Simulation summary

Calculations on a (0001)-oriented slab of In$_{3}$Ir$_{2}$ (about 11 Å thick) with HISS yield a theoretical band gap of 0.0 eV.
Calculations on PtRh$_{2}$(100) surface in Pnma (10.8 Å film) with AM05 yield a theoretical band gap of 0.0 eV.
With hybrid DFT (HSE06), we obtain for Al$_{2}$Ag$_{2}$La(100) surface in P4/nmm (11.0 Å film) a theoretical band gap of 0.0 eV.
With DFT (PBEsol), we obtain for PtPd$_{3}$Nb$_{4}$Ge$_{4}$ in Pm a theoretical band gap of 0.0 eV.
With hybrid DFT (HSE06), we obtain for the (11-20) surface of SrCrF6 in R-3m (3.6 Å film) a theoretical band gap of 3.3 eV.
With GW (G0W0 from PBEsol), we obtain for AgCsBr$_{2}$(001) surface in P4/nmm (10.1 Å film) a theoretical band gap of 3.9 eV.
With DFT (PBEsol), we obtain for CaAl2Si2-type Mg$_{2}$BaAs$_{2}$(11$\bar{2}$0) surface in P$\bar{3}$m1 (8.9 Å film) a theoretical band gap of 1.2 eV.
With hybrid DFT (HSE06), we obtain for the (11-20) surface of KAsSeO6 in P312 (4.8 Å film) a theoretical band gap of 4.8 eV.
With DFT (PBEsol), we obtain for the (010) surface plane of dysprosium niobate (DyNbO$_{4}$) in C2/c (5.5 Å film) a theoretical band gap of 0.0 eV. In experiments on bulk DyNbO4 (monoclinic fergusonite, C2/c), the band gap is 4.9 eV (powder, 300 K, diffuse reflectance).
With HSEsol, we obtain for a free-standing 2D crystal of Mo$_{2}$SSe$_{2}$Te in C2/m (2 layers) a theoretical band gap of 1.6 eV.
With rVV10, we obtain for CdI2-type hafnium disulphide a theoretical band gap of 1.0 eV. Experiment gives it a band gap of 1.96 eV (n-type).
Calculations on the (100) surface of YNiSiN in P4/nmm (5.4 Å film) with hybrid DFT (HSE06) yield a theoretical band gap of 0.0 eV.